First-principles data

Calculations on GeSb4Se7 (P-3m1) (under +3% shear between [1-100] and [0001]) with HISS yield a calculated minimum direct band gap of 0.484 eV.

Calculations on stannite Cu2ZnGeSe4 (under +5.4% shear between [001] and [100]) with hybrid DFT (HSE06) yield a calculated minimum direct band gap of 0.851 eV, an E_strained − E_unstrained of 8.340 meV per atom and a shearing stress of 2.194 GPa. Experiment gives unstrained Cu2ZnGeSe4 (I-4) a band gap of 1.38 eV (powder, diffuse reflectance).

Calculations on Ca2VAsO7 (Cm) (+1% axial strain along [100] at fixed cross-section) with mBEEF yield a calculated minimum direct band gap of 4.049 eV.

With DFT (LDA), we obtain for Mg4SeTe3 (R3m) a calculated minimum direct band gap of 1.710 eV.

With HISS, we obtain for HfGe4SiN8 (R3m) a calculated minimum direct band gap of 3.386 eV.

Calculations on CsYSnCl6 (P312) (-2.25% isotropic strain within the (0001) plane) with WC yield a calculated minimum direct band gap of 4.018 eV.

With hybrid DFT (HSE06), we obtain for Li2InGaSe4 (I-4) (at 6 GPa) a calculated minimum direct band gap of 3.208 eV.

Calculations on dreyerite (BiVO4) (+4.5% axial strain along [001] at fixed cross-section) with MVS yield a calculated minimum direct band gap of 2.753 eV.

With B1WC, we obtain for BaAl2O4 (P6322) (+3% strain applied along the [0001] axis) a calculated minimum direct band gap of 5.585 eV. Measurements on unstrained BaAl2O4 (P63) find a band gap of 5.8 eV (approximate).

With r2SCAN0, we obtain for Sc2InAlN4 (Cmmm) (biaxially strained by -3% in the (100) plane, cell otherwise fixed) a calculated minimum direct band gap of 2.900 eV.

With DFT (r2SCAN), we obtain for InPS4 (I-4) (+1.5% axial strain along [001] at fixed cross-section) a calculated minimum direct band gap of 2.942 eV. When unstrained InPS4 (I-4) is measured, the band gap is 3.44 eV.

With DFT (PBEsol), we obtain for CsCuS (Cmcm) (-1.2% strain applied along the [010] axis) a calculated minimum direct band gap of 1.464 eV.